First-principles data

PET-OMat-S (machine-learned potential) predicts that rhombohedral MnCrIr6Si8 (R3) has a volume of 13.6 Å3/atom.

PET-OMat-S (machine-learned potential) predicts that MgHgS2 (R3m) has a polycrystalline shear modulus in the Voigt-Reuss-Hill approximation of 17.51 GPa, a polycrystalline Young's modulus (Hill) of 47.23 GPa, a C11 of 81.83 GPa, a C12 of 40.96 GPa, a C13 of 34.22 GPa and a C33 of 84.55 GPa.

r2SCAN meta-GGA predicts that L12 Ni3Pd (Pm-3m) has a net magnetization of 0.69 Bohr magnetons per atom. Experimentally, Ni0.75Pd0.25 (alloy, Fm-3m) has a saturation moment per atom of 0.59 μB.

optB88-vdW predicts that triclinic HfTaW2O8 (P-1) has a density of states within about 0.4 eV of the Fermi energy of 0.482 states/eV per atom.